Calculated properties

r2SCAN predicts that LiMgGaF$_{6}$ (space group P4$_{2}$nm, #102) has a density of 3.78 g cm⁻³, an energy relative to the most stable decomposition products of -19 meV atom⁻¹ and a cohesive energy per atom of 4.57 eV per atom.
r²SCAN+rVV10 predicts that ordered Hf$_{0.5}$Zr$_{0.5}$I$_{3}$ (space group P$\bar{6}$2m, #189) has an atomic volume of 38.0 A^3/atom.
r2SCAN predicts that Tl3Hf2O4F3 (space group I4/mmm) has a formation energy from the elements of -2.78 eV per atom.
r2SCAN gives LuPS (space group P21/m) a formation energy from the elements of -1.70 eV per atom.
r2SCAN predicts that V$_{2}$FeB$_{6}$ (space group R$\bar{3}$m, #166) has an atomic volume of 7.8 A^3/atom.
PBE predicts that K3LiPt2O6 (space group C2/m) (no spin) has a formation energy from the elements of -1.13 eV per atom.
r2SCAN predicts that Tb$_{3}$NiAl$_{5}$ (space group P$\bar{6}$2m, #189) has a bulk modulus B of 87 GPa.
r²SCAN+rVV10 predicts that In$_{2}$ZrI$_{6}$ (space group P4/mnc, #128) has an atomic volume of 38.9 A^3/atom.
r2SCAN predicts that EuB$_{2}$O$_{3}$F$_{2}$ (space group P31m, #157) (remark: the magnetic order is undecided) has a magnetic moment per atom of 0.88 μB/atom.
r²SCAN+rVV10 gives CuW$_{3}$Te$_{2}$I$_{3}$ (space group P$\bar{1}$, #2) a magnetic moment per atom of 0.00 μB/atom.
HSE06 gives Ba$_{5}$Mg$_{2}$Th$_{2}$O$_{11}$ (space group I4/mmm, #139) a calculated band gap of 3.56 eV.
r²SCAN+U+rVV10 fit to orders predicts that RbCrCl3 (space group Cmcm) (transition: Néel) has a Weiss temperature θ from a fit to spin-configuration energies of -267 K.
r2SCAN gives BaRu$_{2}$O$_{6}$ (space group F222, #22) an atomic volume of 13.7 A^3/atom.
r²SCAN+rVV10 gives NbOBr2Cl (space group C2) a formation energy from the elements of -1.71 eV per atom.
r²SCAN+rVV10 gives LaI$_{2}$ (space group P6$_{3}$/mmc, #194) a density of 5.37 g cm⁻³, an energy relative to the most stable decomposition products of -22 meV atom⁻¹ and a cohesive energy per atom of 4.03 eV per atom.
r2SCAN predicts that ordered Zr$_{2.5}$Ti$_{0.5}$O (space group Pmmm, #47) has a formation energy from the elements of -1.50 eV per atom.
r2SCAN predicts that BeCrO$_{4}$ (space group I$\bar{4}$, #82) has an atomic volume of 14.8 A^3/atom.
r2SCAN predicts that Fe$_{7}$Ir$_{8}$ (space group P$\bar{3}$m1, #164) has an atomic volume of 13.4 A^3/atom.
PBE gives Co$_{2}$CrS$_{6}$ (space group Pnnm, #58) a largest atom-resolved magnetic moment of 1.12 Bohr magnetons, a net magnetization of 0.00 T and an absolute spin polarisation at the Fermi level of 79 %.
r²SCAN+rVV10 gives NaLa$_{3}$SnS$_{3}$ (space group Pm$\bar{3}$m, #221) (remark: the crystal is unstable) an energy change ΔE on losing sulfur as a solid of 2.69 eV per S atom.
a fit to the RPA's screening (on r²SCAN's bands) gives calcite-type MgCO$_{3}$ a range-separation parameter of 1.51 Å⁻¹.
In the lab, NaNbO3 (Pbcm) shows a volume of 11.88 Å³/atom (diffraction). PBE gives NaNbO$_{3}$ (space group R$\bar{3}$c, #167) an atomic volume of 12.2 A^3/atom.
Experimentally, BaI2 (Pnma) has a cohesive energy of 237 kcal/mol. Experimentally, BaI2 (orthorhombic, Pnma) has a density of 5.15 g/cm³ (298 K). PBE predicts that BaI2 (space group I41/amd) has a density of 3.42 g cm⁻³, an energy relative to the most stable decomposition products of 40 meV atom⁻¹ and a cohesive energy per atom of 3.29 eV per atom.
an independent-particle absorption spectrum (r²SCAN+rVV10, shifted to HSE06's gap) gives TlPaS3 (space group Pm-3m) (gap: HSE06, wavelength: 589, thickness: 500) a calculated energy of the absorption threshold above the fundamental gap of 0.00 eV, a spread in the absorption edge across light polarizations of 0.00 eV, an α(589 nm) of 0.00 per μm and a theoretical maximum solar cell efficiency for a film 500 nm thick of 18.8 %.